Computed values

According to r2SCAN+rVV10, Na3GdI3Br3 in #146 has a volume of 33.9 A^3/atom.
At the r²SCAN level, CaY2SnC in #123 shows a volume of 23.8 A^3/atom.
At the r²SCAN level, U4Pt11Ga20 in C2/m shows a volume of 17.2 A^3/atom.
According to r²SCAN, tetragonal Cu3SnS4 has a volume of 19.2 A^3/atom.
According to r²SCAN, Li2Tl2ThS4 in #12 has a volume of 24.4 A^3/atom.
At the r²SCAN level, PtCuGa in #156 shows a volume of 13.9 A^3/atom.
At the r²SCAN level, Ca2LaPaO6 in #146 shows a volume of 15.7 A^3/atom.
At the r2SCAN+U level, AcBiCr2O6 in #146 shows a volume of 12.2 A^3/atom.
According to r²SCAN, Sc3PtZn in #63 has a volume of 19.3 A^3/atom.
At the r²SCAN level, CaAl3 in Pmmn shows a volume of 21.3 A^3/atom.
In the lab, Ba6Cu11F34 (P-1) shows a volume of 13.69 Å³/atom (diffraction). According to r2SCAN+U, Ba6Cu11F34 in #2 has a volume of 13.5 A^3/atom.
At the r²SCAN level, La3InSn6 in #65 shows a volume of 28.8 A^3/atom.
According to r²SCAN, Hf3NbFe8 in R3m has a volume of 14.3 A^3/atom.
According to r2SCAN+rVV10, FrGdS4 in P4/nbm has a volume of 26.2 A^3/atom.
At the r²SCAN level, LaMnGa4 in #63 shows a volume of 19.4 A^3/atom.
According to r2SCAN+U, NaNi3O6 in #12 has a volume of 11.5 A^3/atom.